Within GLLB-SC, h-boron nitride (remark: doubtful) is found to have an orientationally averaged effective hole mass (harmonic average) of 1.276 m_0.

TaB$_{2}$ (tantalum diboride) (No. 194) was studied in PBEsol, where its G$_{VRH}$ equals 243.8 GPa, its Hill Young's modulus E$_{H}$ equals 574.3 GPa, its elastic stiffness constant C$_{11}$ equals 583.6 GPa, its elastic stiffness constant C$_{12}$ equals 130.2 GPa, its elastic stiffness constant C$_{13}$ equals 147.1 GPa and its elastic stiffness constant C$_{33}$ equals 664.5 GPa. In experiments on TaB2 (P6/mmm), the shear modulus is 228 GPa (powder) and the Young's modulus is 550 GPa.

Within GFN1-xTB (tight binding), Zr$_{3}$HfS$_{2}$Se$_{6}$ (No. 6) (remark: doubtful: it relaxed to a cell whose proportions differ from the given one's by over 8%) is found to have a cell volume per atom of 24.0 Å³ per atom.

SnZnTi$_{6}$ (No. 187) was studied in PBEsol, where its cell volume per atom equals 16.5 Å³ per atom.

Zn3P2 (Pn-3m) (at 1.5 GPa) was studied in PBEsol, where its cell volume per atom equals 17.4 Å³ per atom. As measured, Zn3P2 (P42/nmc) at ambient pressure has a volume of 18.59 Å³/atom (diffraction).

Sc$_{2}$GeSiO$_{7}$ (No. 8) (-1.6% isotropic strain within the (001) plane) was studied in r2SCAN+rVV10, where its electron effective mass equals 2.30 m_0.

Sn$_{2}$Ag$_{3}$Pd$_{3}$ (No. 166) was studied in PBE, where its cell volume per atom equals 18.0 Å³ per atom.

Fe2Co3Pt3 (Fmmm) was studied in MACE-MPA-0 (machine-learned potential), where its lowest optical phonon frequency at Γ (imaginary shown as negative) equals 47.96 cm⁻¹.

IrZrSi$_{2}$ (No. 31) (keeping the TiIrSi$_{2}$ lattice) was studied in PBE, where its mean nearest-neighbour (NN) spacing equals 2.499 Å and its average distance from the Zr site to its 15 nearest neighbors equals 2.976 Å.

Within PBE, In$_{3}$Lu (No. 221) is found to have a cell volume per atom of 24.5 Å³ per atom. Experimentally, it has a volume of 23.59 Å³/atom (diffraction).

Fe$_{2}$LaAsN (No. 63) (+1% isotropic strain within the (100) plane) was studied in PBEsol, where its mean density of states in a window of roughly ±0.2 eV centred on E$_{F}$ equals 0.610 states/eV per atom, its E(ε) − E(0) equals 2.541 meV per atom and its direction-averaged in-plane stress σ$_{ip}$ (positive for tension) equals 2.853 GPa.

Within PBE, Bi$_{2}$MnCrYb (No. 156) (+1% isotropic strain within the (0001) plane) is found to have a strain component in the direction normal to (0001) of -0.977 %.

A15 Mo3Pt (Pm-3n) (+2% biaxial strain in the (111) plane) was studied in PET-MAD-S 1.6 (machine-learned potential), where its E(ε) − E(0) equals 8.829 meV per atom and its direction-averaged in-plane stress σ$_{ip}$ (positive for tension) equals 4.551 GPa.

Within HSE03, an isolated sheet of SnGeSb$_{4}$S$_{8}$ is found to have an E$_{vac}$ − E$_{VBM}$ of 5.68 eV.

Na$_{3}$Cl$_{2}$Br (No. 187) was studied in GW (G0W0@PBE), where its computed direct band gap equals 6.487 eV.

Within PBE, ilmenite sodium niobium oxide is found to have a computed energy band gap of 4.03 eV. In experiments on NaNbO3 (perovskite, Pbcm), the band gap is 3.3 eV.

B1 indium(III) nitride was studied in LDA, where its bulk modulus B equals 189 GPa. In experiments on InN (Fm-3m), the bulk modulus is 170 GPa (rocksalt).

HFeS$_{2}$ (No. 63) was studied in LDA (remark: doubtful), where its mean density of states in a window of roughly ±0.2 eV centred on E$_{F}$ equals 0.731 states/eV per atom.

Within PET-OMAD-S (machine-learned potential), SrLi$_{4}$Se$_{2}$I$_{2}$ (No. 123) is found to have a heat of formation of -1.37 eV per atom.

Within PBEsol, BaSrTi$_{2}$O$_{6}$ (BST50) (No. 44) is found to have a lattice parameter a of 5.595 Å, a length of lattice vector b of 7.864 Å, a unit cell dimension c of 5.609 Å, a crystal density of 5.607 g/cm^3 and a mean nearest-neighbour (NN) spacing of 2.067 Å.

Within PBEsol, Cr$_{2}$GaCuSe$_{6}$ (No. 146) (uniaxial strain ε = +1% along [0001]) is found to have a mean density of states in a window of roughly ±0.2 eV centred on E$_{F}$ of 0.336 states/eV per atom, a spin polarization P close to the Fermi level of 54.85 %, a maximum local spin moment of 2.532 μB, an E(ε) − E(0) of 0.196 meV per atom and a uniaxial stress (tension positive) of 0.370 GPa.

Nb$_{2}$ZrBa$_{3}$O$_{9}$ (No. 164) was studied in PBEsol, where its mean density of states in a window of roughly ±0.4 eV centred on E$_{F}$ equals 0.234 states/eV per atom.

Within r2SCAN, SnAgLi$_{2}$ (No. 225) is found to have a bulk modulus B of 44 GPa.

CdSiN$_{2}$ (No. 187) was studied in r2SCAN+D3(BJ), where its mean density of states in a window of roughly ±0.2 eV centred on E$_{F}$ equals 0.463 states/eV per atom and its Fermi-surface average of v$_{F}$ equals 3.952 10⁵ m/s.